Q: What does N12 give for Ti2SiGeO8 (Pmma) (on the lattice of Sn2SiGeO8)?
A: The directionally averaged hole effective mass (harmonic mean) is 1.898 mₑ.

Task: estimate the mBEEF result for UReB3 (P63/mmc) (+3.6% biaxial strain in the (0001) plane).
Answer: volume per atom 12 Å3/atom
In the lab, unstrained UReB3 (P63/mmc) shows a volume of 11.40 Å³/atom (diffraction).

Task: estimate the rMS-RPBEl result for C2H12Ga2N2 (P2_1/c).
Answer: average electron effective mass 1.08 mₑ

Q: What does PBEsol give for Ca2CrO4 (I4/mmm) (spins ferromagnetic)?
A: The cell parameter a is 3.666 Å, the c-axis lattice parameter is 11.91 Å, the calculated density is 4.070 g/cc and the mean distance to the closest neighbouring atom is 1.986 Å.

Q: What does r2SCAN give for Ca8Co (Fm-3m) (+1.5% strain along the [110] axis, no transverse cell relaxation) (remark: doubtful)?
A: The density of states within about 0.2 eV of the Fermi energy is 0.756 states/eV per atom.

Task: estimate the r2SCAN result for K2Pd2CoS4 (Fmmm) (ferromagnetic (010) planes stacked antiferromagnetically).
Answer: magnetization M 0.0 μB/atom

Q: What does HSE06 give for Sr2RuAlO6 (Fm-3m) (-1% biaxial strain in the (001) plane) (remark: not the ground state)?
A: The computed Eg is 1.7 eV.

Task: estimate the PET-OMAD-S (machine-learned potential) result for SrPt2PbGe (P4/nmm).
Answer: ΔHf -0.7 eV atom⁻¹

Q: What does PBEsol give for PdGe (Cmcm)?
A: The volume per atom is 17 Å3/atom.
As measured, PdGe (Pnma) has a volume of 15.75 Å³/atom (diffraction).

Q: What does PBEsol give for K2PdS2 (Pbam)?
A: The frequency of the lowest Γ-point optical mode (negative values denote imaginary frequencies) is 48.29 cm-1.

Task: estimate the AM05 result for CoPt6Sn (P4/mmm).
Answer: ΔHf -0.2 eV atom⁻¹

Task: estimate the PET-OMAD-S (machine-learned potential) result for LiCuAlGaSe4 (Aem2).
Answer: ΔHf -0.7 eV atom⁻¹

Q: What does PBEsol give for Lu4FeZn3 (P4/mmm) (in the unit cell of Sc4FeZn3)?
A: The mean distance to the closest neighbouring atom is 2.790 Å and the Lu-site bond distance averaged over the first neighbor shell is 2.942 Å.

Task: estimate the r2SCAN+rVV10 result for CoSc2O (R-3m).
Answer: volume per atom 13 Å3/atom

Q: What does r2SCAN give for CaPd3Ge (Imma)?
A: The calculated density is 7.752 g/cc, the mean distance to the closest neighbouring atom is 2.563 Å, the cell parameter a is 5.501 Å, the length of lattice vector b is 7.939 Å, the c-axis lattice parameter is 8.475 Å and the average Ca-site bond length (15 nearest neighbors) is 3.227 Å.

Task: estimate the MACE-MPA-0 (machine-learned potential) result for Cs5AuAs2 (R-3m).
Answer: c44 3.00 GPa, Poisson's ratio (Hill) 0.334, polycrystalline longitudinal sound velocity 2.190 km/s, vt (polycrystal) 1.094 km/s and ΘD (elastic) 105.9 K

Q: What does r2SCAN+rVV10 give for ZrMo3Se2Te6 (P3m1)?
A: The ΔHf is -0.5 eV atom⁻¹.

Task: estimate the TASK result for BaMg2P2O8 (P-3).
Answer: computed direct gap Eg,dir 7.915 eV

Task: estimate the HSE06 result for NaC9H7O7 (P-1) (-1% uniaxial strain along [001]).
Answer: computed Eg 4.4 eV

Q: What does r2SCAN give for chalcopyrite-type CuPN2 (under uniaxial strain of -2.4% in the [001] direction)?
A: The average electron effective mass is 0.40 mₑ.

Task: estimate the MACE-MPA-0 (machine-learned potential) result for ordered Cd0.5Zn0.25Hg0.25Te (Pmm2).
Answer: bulk modulus B0 37 GPa

Task: estimate the r2SCAN0 result for HfSi2O6 (C222) (under 5 GPa).
Answer: computed direct gap Eg,dir 8.011 eV

Q: What does PBEsol give for Ga4TaNb3O16 (C2) (-3.6% uniaxial strain along [001], other dimensions held)?
A: The energy relative to the unstrained structure is 14.89 meV/atom and the σ_uniaxial (tensile > 0) is -12.22 GPa.

Task: estimate the SOGGA result for C6H3Cl2NO2 (P2_1/m).
Answer: computed direct gap Eg,dir 2.363 eV

Task: estimate the r2SCAN result for K2CP2 (C2/m).
Answer: ΔHf -0.3 eV atom⁻¹

Task: estimate the r2SCAN result for Cd2Hg2STe3 (P3m1).
Answer: computed Eg 0.0 eV

Task: estimate the PBEsol result for NaBiHf2O6 (C2/m) (on the lattice of NaBiTi2O6).
Answer: directionally averaged hole effective mass (harmonic mean) 2.060 mₑ

Task: estimate the LDA result for Bi2Te3-type In2Te3 (R-3m) (at 1 GPa).
Answer: density of states within about 0.2 eV of the Fermi energy 0.299 states/eV per atom

Q: What does r2SCAN give for Rh2Zn3Pt3 (C222)?
A: The calculated density is 14.39 g/cc, the mean distance to the closest neighbouring atom is 2.666 Å, the cell parameter a is 5.506 Å, the length of lattice vector b is 7.617 Å, the c-axis lattice parameter is 5.432 Å and the average Zn-site bond length (12 nearest neighbors) is 2.721 Å.

Task: estimate the SOGGA result for ordered Mg0.25Zn0.75Pt (I4/mmm) ((100)-plane biaxial strain: +1.2%).
Answer: density of states within about 0.2 eV of the Fermi energy 0.231 states/eV per atom, energy relative to the unstrained structure 2.889 meV/atom and mean in-plane stress (negative in compression) 2.627 GPa

Task: estimate the r2SCAN result for RbCrTe2O8 (P-3).
Answer: average electron effective mass 0.61 mₑ

Q: What does PBEsol give for SiO2 (C2/m)?
A: The directionally averaged hole effective mass (harmonic mean) is 1.873 mₑ, the shear modulus (VRH average) is 152.7 GPa, the polycrystalline Young's modulus (Hill) is 377.6 GPa, the Poisson's ratio (Hill) is 0.237 and the polycrystalline longitudinal sound velocity is 10.47 km/s.
In experiments on SiO2 (amorphous), the Young's modulus is 76 GPa (293 K), the Poisson's ratio is 0.17 (glass) and the longitudinal speed of sound is 5.96 km/s (typical value for silica optical fibre). In experiments on SiO2 (amorphous, vitreous), the shear modulus is 31 GPa (298 K).